MnTaSi in Pnma, orthorhombic
functional: r2SCAN
shear modulus: 131 GPa
E-modulus: 326 GPa

BiGa8As7 in F-43m, cubic, (110)-oriented surface
functional: r2SCAN+rVV10
semilocal electron affinity χ = E_vac − EC: 4.49 eV
E_vac − E_VBM (semilocal DFT): 4.76 eV

Bi3Sr5 in P6_3/mcm, hexagonal
functional: r2SCAN+rVV10
remark: the magnetic order is undecided
largest atom-resolved magnetic moment: 0.06 Bohr magnetons
Js: 0.04 T
spin polarization ratio at the Fermi energy (absolute value): 27 %

BeB12H10 in C2/c, monoclinic
functional: HSE06
calculated minimum direct energy gap: 5.53 eV

Al2Pt5Hf in I4/mmm, tetragonal, (116)-oriented surface
functional: r2SCAN
surface energy σ: 1.65 J/m²

LaOI (lanthanum oxide iodide) in I4/mmm, tetragonal
functional: an estimate of Ce³⁺'s light (PBEsol ΔSCF and a learned potential's force constants, scaled to measurement)
predicted energy of the 5d–4f luminescence of Ce³⁺: 3.14 eV

SiAs4Se8 in F-43m, (311) surface
functional: r2SCAN+rVV10
surface energy σ: 0.31 J/m²

NbAlF8 in P-1, triclinic
functional: optB86b-vdW
ρ_calc: 3.38 g/cc
formation energy ΔEcp relative to the most competing phases: 2 meV per atom

Ti6BAs2 in P-62m, hexagonal
functional: r2SCAN
calculated bandgap energy: 0.00 eV

Sr7Si21N32 in Pm, monoclinic
functional: r2SCAN
shear modulus: 102 GPa
E-modulus: 255 GPa

Ca2MnZr3O9 in P-3
functional: r2SCAN
magnetic moment per atom: 0.00 μ_B/atom

W2AlLiN4 in Pnnm, orthorhombic
functional: r2SCAN
magnetic moment per atom: 0.00 μ_B/atom